How well do first-principles methods describe antiperovskite Sr3SnO (Pm-3m)?

### Density
| source | value | notes |
|---|---|---|
| HSEsol | 5.01 g/cm³ | calculated |
| PBEsol | 4.979 g/cm³ | calculated |
| HSE06 | 4.84 g/cm³ | calculated |
| r2SCAN | 4.842 g/cm³ | calculated |
| r2SCAN+rVV10 | 4.91 g/cm³ | calculated |
| PBE | 4.752 g/cm³ | calculated |
| lab | 4.78 g/cm³ | perovskite type |

### Lattice constant a
| source | value | notes |
|---|---|---|
| r2SCAN | 5.147 Å | calculated |
| PBEsol | 5.092 Å | calculated |
| PBE | 5.179 Å | calculated |
| lab | 5.139 Å | cubic antiperovskite, single crystal, literature diffraction value |
| lab | 5.137 Å | 300 K, synchrotron powder XRD |
| lab | 5.12 Å | perovskite type, X-ray diffraction |